First-principles data

| crystal | space group | case | functional | remark | result | experimental value |
|---|---|---|---|---|---|---|
| Hf2TiC3 | P-3m1 | (10-10) surface, 5.5 Å film | r2SCAN | - | density of states within about 0.2 eV of the Fermi level 0.429 states/eV per atom | - |
| MgReN2 | P6_3/mmc | - | PBEsol | - | density of states within about 0.2 eV of the Fermi level 0.698 states/eV per atom | - |
| MgCd2Pr | Fm-3m | - | PBEsol | - | density of states within about 0.4 eV of the Fermi level 2.360 states/eV per atom; spin polarisation near the Fermi level 81.40 %; largest spin moment on one atom 2.184 μB | - |
| ordered Ge0.5Si0.5O2 | P2_1/c | - | HSE06@PBE | - | computed band gap 4.56 eV | - |
| HfPtSi | Pnma | (010) surface, 5.8 Å film | PET-OMat-S (machine-learned potential) | - | surface energy 2.11 J/m2 | - |
| BiSb3Te6 | - | P incorporated on the Te sublattice (site 5 of 6) in a sheet, 1/12 substitution | PBEsol | - | lattice constant a 4.200 Å; lattice constant b 7.286 Å; height between the outermost atoms 7.513 Å; mean distance from the doped site to its 3 nearest neighbours 2.676 Å; change in area per atom -2.730 % | - |
| LaIrP | I4_1md | - | PBE | - | density of states within about 0.2 eV of the Fermi level 0.591 states/eV per atom | - |
| ordered ZrSi0.5Ge0.5 | P2_1/m | (010) facet, d_slab = 7.7 Å | PBE | - | surface energy 1.64 J/m2 | - |
| Ta2VB6 | R-3m | - | PBE | - | volume 8.8 Å³/atom | - |
| Cd2PCl | R3m | (11-20) facet, d_slab = 10.8 Å | BLYP | - | computed band gap 0.84 eV | - |
| GaAl2Sb3 | P3m1 | (11-20) facet, d_slab = 6.6 Å | LDA | - | electron affinity 4.80 eV | - |
| B3 AlSb | - | (110) facet, d_slab = 6.5 Å | PET-MAD-S 1.6 (machine-learned potential) | - | surface energy 0.68 J/m2 | - |
| MoReS4 | - | neutral S vacancy (next to 2 Mo and 1 Re) in a sheet, vs. pure elements, 36 atoms/cell | PBE | doubtful: it includes the strain energy of another functional's geometry | defect formation energy 0.97 eV | - |
| TiNiSi2 | Pmn2_1 | (100) facet, d_slab = 7.6 Å | r2SCAN | doubtful: it includes the strain energy of another functional's geometry | surface energy 1.49 J/m2 | - |
| L12 Fe3Ge | - | (111) facet, d_slab = 8.4 Å | LDA | - | work function 4.55 eV | - |
| IrCoSi2 | P2_1 | (001) facet, d_slab = 9.2 Å | PBE | - | work function 4.65 eV | - |
| MoSeTe | P6_3mc | freestanding sheet, 3-layer-thick film | LDA | doubtful: the gap is so narrow that the bands may be crossed or inverted | computed band gap 0.13 eV | - |
| HfSe2 | P2_1/c | (001) facet, d_slab = 6.5 Å | MACE-MPA-0 (machine-learned potential) | - | surface energy 0.18 J/m2 | - |
| ordered Al0.75Ga0.25H3 | R-3m | - | PBEsol | - | density 1.451 g/cm³; mean distance to the nearest neighbour 1.725 Å; lattice constant a 6.400 Å; lattice constant c 15.76 Å; mean distance from Al to its 6 nearest neighbours 1.726 Å; mean distance from Ga to its 6 nearest neighbours 1.727 Å | - |
| L10 PdPt | - | (101) facet, d_slab = 6.8 Å | PBEsol | doubtful: it includes the strain energy of another functional's geometry | surface energy 1.89 J/m2 | - |
| CoP | Pnma | - | PBEsol | - | lattice constant a 5.003 Å; lattice constant b 3.232 Å; lattice constant c 5.472 Å | a = 5.076, b = 3.281, c = 5.599 Å (diffraction, on the paper's own axes) |
| Co2Pd | Immm | - | PW91 | - | net moment 1.26 μB/atom | - |
| ScGeBiTe4 | R3m | sheet, 1 layer | r2SCAN+rVV10 | doubtful | electron affinity 4.97 eV | - |
| Na2LiS3 | Amm2 | - | PBEsol | - | energy of formation -0.85 eV/atom | - |
| ScTaAl2 | Pmn21 | (100) surface, 5.7 Å film | PBEsol | - | work function 3.52 eV | - |
| Cd3Se2Te | P3m1 | (11-20) facet, d_slab = 4.5 Å | LDA | doubtful: it includes the strain energy of another functional's geometry | surface energy 0.31 J/m2 | - |
| NiAs2 | Fm-3m | (111) surface, 13.4 Å film | PBEsol | - | work function 4.83 eV | - |
| InAlO3 | R3c | (11-20) surface, 7.7 Å film | PBEsol | - | surface energy 1.39 J/m2 | - |
| LiGaCl4 | C2/m | freestanding sheet, layer number N = 1 | PBE+D3(BJ) | - | electron affinity 4.54 eV | - |
| PdTeSe | P3m1 | (11-20) facet, d_slab = 9.8 Å | PBE | - | work function 4.59 eV | - |
| In3NPAs | Imm2 | (100) facet, d_slab = 4.0 Å | PBEsol | - | surface energy 0.52 J/m2 | - |
| Ge7S2SeTe4 | Cm | - | PBE0@PBE | - | computed widest gap near the Fermi level 1.309 eV; computed gap between filled and empty levels 1.309 eV | - |